First-principles data

Compound, Space group, Case, experimental value, Functional, Result
wolframite-type NbScO4, -, -, "band gap 4.8 eV (monoclinic wolframite-type, powder, UV-vis diffuse reflectance)", HSEsol+SOC, computed smallest direct gap 5.134 eV
post-perovskite PtCaO3, -, -, -, r2SCANh, computed smallest direct gap 2.749 eV
rhombohedral CdPb3S2Se2, R3m, uniaxial [11-20] strain of -4.5%, -, r2SCANh+SOC, "computed smallest direct gap 1.159 eV; energy relative to the unstrained cell 7.022 meV/atom; uniaxial stress, positive in tension -2.298 GPa"
tetragonal PbNa2OTe, P4/mmm, -, -, HSE06, computed smallest direct gap 0.466 eV; median energy of the optical transitions 2.913 eV
tetragonal indium gallium phosphide (InGa2P3), I-4m2, -, -, MS1, computed smallest direct gap 1.594 eV
trigonal hafnium tungsten oxide (HfW2O8), P-3m1, -, -, DD-r2SCANH, computed smallest direct gap 6.865 eV
CsKIn2O2, Cm, -, -, r2SCAN+D3(BJ), computed smallest direct gap 1.651 eV
monoclinic Al2SSe2, C2/m, -, -, HSE06, computed smallest direct gap 2.041 eV